At the LDA level, Ge1 Si3 Ta4 in Cmmm, #65 shows a volume of 15 Å³/atom.

According to PBEsol, Ni2InBi in P4mm (at 4 GPa) has a volume of 17 Å³/atom.

At the r2SCAN+D3(BJ)-ATM+SOC level, GaAl2Sb3 in P3m1 (+0.8% biaxial strain in the (10-10) plane) shows a volume of 29 Å³/atom.

According to SevenNet-l3i5 (machine-learned potential), Al2 O6 Pb1 Sn1 in I-42m, #121 has a volume of 11 Å³/atom.

According to r2SCAN, Al1 B1 N3 Sc1 in P3m1, #156 has a volume of 10 Å³/atom.

At the PBEsol level, Al1 O4 Ta1 in Pbcn, #60 (+1% axial strain in the [010] direction) shows a volume of 10 Å³/atom. Measurements on unstrained Al1 O4 Ta1 (Pbcn) find a volume of 10.06 Å³/atom (diffraction).

According to PBE+D3, Ga4 S2 Se1 Te1 in P3m1, #156 has a volume of 25 Å³/atom.

At the PET-OMat-S (machine-learned potential) level, BaNi2As2 in C2/m (-0.8% biaxial strain in the (001) plane) shows a volume of 20 Å³/atom.